monoclinic O4ScTa (P2_1/c)
functional: PBE
density: 6.682 g/cm³
mean distance to the nearest neighbour: 1.968 Å
lattice constant a: 7.451 Å
lattice constant b: 5.194 Å
lattice constant c: 7.570 Å
β of the conventional cell: 100.4 °

SrTi2HfO6 (Imm2)
functional: PBEsol
density of states within about 0.2 eV of the Fermi level: 0.414 states/eV per atom
spin polarisation near the Fermi level: 93.34 %
largest spin moment on one atom: 0.575 μB

WHfSi2O8 (Imm2)
functional: PBEsol
calculated smallest direct gap: 0.206 eV

hexagonal AgAl (P-6m2), (0001) in-plane biaxial strain of +1.6%
functional: LDA
density of states within about 0.2 eV of the Fermi level: 0.253 states/eV per atom
mean Fermi velocity: 9.530 10⁵ m/s
energy relative to the unstrained cell: 3.266 meV/atom
mean in-plane stress, positive in tension: 2.112 GPa

trigonal CGe2Si2Sn (P3m1)
functional: r2SCAN
volume: 19.7 Å³/atom

NbMoS3Se (P3m1), at 3 GPa
functional: LDA
density of states within about 0.2 eV of the Fermi level: 0.433 states/eV per atom

orthorhombic BrCsI5RbSi (Imm2), (001) in-plane biaxial strain of +0.8%
functional: r2SCAN
energy relative to the unstrained cell: 0.199 meV/atom
mean in-plane stress, positive in tension: 0.111 GPa

orthorhombic O6Si2Ti (C222)
functional: r2SCAN
calculated smallest direct gap: 4.586 eV

orthorhombic CuGeO2 (Cmc2_1), constrained to the SnGeO2 lattice
functional: rev-vdW-DF2
mean distance to the nearest neighbour: 1.911 Å
mean distance from the Cu site to its 4 nearest neighbours: 2.193 Å

cubic Cl6NbTi (Fm-3m), under 1 GPa
functional: WC
calculated band gap: 0.00 eV

orthorhombic CuInS (Cmme)
functional: r2SCAN
remark: doubtful: it includes the strain energy of another functional's geometry
formation energy: -0.10 eV/atom

CO2 (P6222)
functional: PBE
density: 2.948 g/cm³
mean distance to the nearest neighbour: 1.398 Å
lattice constant a: 4.291 Å
lattice constant c: 4.663 Å
mean distance from the C site to its 4 nearest neighbours: 1.398 Å
observed: CO2 (solid, Pa-3): density = 1.563 g/cm³ (dry ice)

LiBaTiH6 (F-43m)
functional: PET-OMat-S (machine-learned potential)
formation energy: -0.22 eV/atom

hexagonal ordered W0.5Mo0.5Se2 (P-6m2), (0001) in-plane biaxial strain of -1.2%
functional: LDA
remark: without LO-TO splitting
highest zone-center phonon frequency: 353 cm-1

tetragonal Ba2O6SnTi (P4/mmm), (001) in-plane biaxial strain of -1%
functional: PBE
remark: doubtful
hole mass (harmonic mean over directions): 1.335 m_e

tetragonal Au2Mn (I4/mmm), +3% (001) biaxial strain, out-of-plane dimension fixed
functional: revPBE
density of states within about 0.2 eV of the Fermi level: 0.348 states/eV per atom
mean Fermi velocity: 7.727 10⁵ m/s
spin polarisation near the Fermi level: -9.75 %
largest spin moment on one atom: 3.978 μB
observed: unstrained Au2Mn (I4/mmm): ordered moment = 3.6 μB (powder, for Mn, 0 K, neutron diffraction)

MgCu2-type Al2Sr (Fd-3m)
functional: PBEsol
remark: without LO-TO splitting
highest zone-center phonon frequency: 303 cm-1

trigonal S4Se4TaW3 (P3m1)
functional: r²SCAN+rVV10
remark: doubtful
density of states within about 0.4 eV of the Fermi level: 0.184 states/eV per atom

GaInAlN3 (Imm2)
functional: PET-OMat-S (machine-learned potential)
volume: 10.5 Å³/atom

orthorhombic ordered Sn0.2Si0.8C (Imm2), (001) in-plane biaxial strain of -0.5%
functional: MACE-MPA-0 (machine-learned potential)
volume: 11.5 Å³/atom

AsFeO3 (R3m), +2.25% shear strain between [1-100] and [0001]
functional: PBE
net magnetic moment: 0.00 μB/atom

Pt (Fm-3m)
functional: GFN1-xTB (tight binding)
elastic constant C11: 196.2 GPa
elastic constant C12: 192.4 GPa
elastic constant C44: -29.86 GPa
observed: C11 = 347 GPa (cubic, single crystal, 298 K), C12 = 251 GPa (fcc), C44 = 77 GPa (extrapolated to 0 K)

monoclinic ordered ScTa0.5Nb0.5O4 (P2)
functional: PBEsol
remark: doubtful
hole mass (harmonic mean over directions): 2.667 m_e

tetragonal InN2Y (P4/nmm)
functional: WC
remark: doubtful: it includes the strain energy of another functional's geometry
formation energy: -0.87 eV/atom